How well do first-principles methods describe Pb2O(SO4) (C2/m)?

### Volume
| source | value | notes |
|---|---|---|
| measured | 15.61 Å³/atom | diffraction |
| measured | 15.39 Å³/atom | diffraction |
| r²SCAN0 | 15.55 Å³/atom | calculated |
| SCAN | 15.27 Å³/atom | calculated |
| DFT (PBEsol) | 15.5 Å³/atom | calculated |
| PET-OMAD-S (machine-learned potential) | 15.54 Å³/atom | calculated |
| HSE06 hybrid DFT | 16.14 Å³/atom | calculated |
| LAK | 15.89 Å³/atom | calculated |
| SevenNet-l3i5 (machine-learned potential) | 16.53 Å³/atom | calculated |
| DFT (PBE) | 16.64 Å³/atom | calculated |
| PW91 | 16.28 Å³/atom | calculated |
| r2SCAN meta-GGA | 15.72 Å³/atom | calculated |
| MACE-MPA-0 (machine-learned potential) | 16.78 Å³/atom | calculated |
| r²SCAN+rVV10 | 15.26 Å³/atom | calculated |

### Density
| source | value | notes |
|---|---|---|
| measured | 6.92 g/cm³ | lanarkite, single crystal, flotation |
| r²SCAN0 | 7.03 g/cm³ | calculated |
| DFT (PBE) | 6.57 g/cm³ | calculated |
| r2SCAN meta-GGA | 6.95 g/cm³ | calculated |
| HSE06 hybrid DFT | 6.77 g/cm³ | calculated |
| r²SCAN+rVV10 | 7.16 g/cm³ | calculated |

### Formation energy
| source | value | notes |
|---|---|---|
| measured | -1182 kJ/mol, or -1.531 eV/atom | formation enthalpy, lanarkite, 298 K |
| measured | -1182 kJ/mol, or -1.5313 eV/atom | formation enthalpy, 298 K |
| measured | -280 kcal/mol, or -1.518 eV/atom | formation enthalpy, 298 K |
| measured | -1157.5 kJ/mol, or -1.4995 eV/atom | formation enthalpy, 298 K |
| HSE06 hybrid DFT | -1.406 eV/atom | calculated |
| r²SCAN+rVV10 | -1.566 eV/atom | calculated |
| PW91 | -1.304 eV/atom | calculated |
| SevenNet-l3i5 (machine-learned potential) | -1.404 eV/atom | calculated |
| r²SCAN0 | -1.526 eV/atom | calculated |
| SCAN | -1.598 eV/atom | calculated |
| DFT (PBEsol) | -1.482 eV/atom | calculated |
| r2SCAN meta-GGA | -1.526 eV/atom | calculated |
| DFT (PBE) | -1.393 eV/atom | calculated |
| MACE-MPA-0 (machine-learned potential) | -1.57 eV/atom | calculated |
| LAK | -1.715 eV/atom | calculated |